| formula | symmetry | method | result | measured |
|---|---|---|---|---|
| KSb | P2₁/c | LAK | ρ 3.37 g/cm3 | density 3.52 g/cm³ (X-ray) |
| O₂Sr | C2 | r2SCAN meta-GGA | V/N 15.3 Å^3/atom | O2Sr (I4/mmm): volume 13.76 Å³/atom (diffraction) |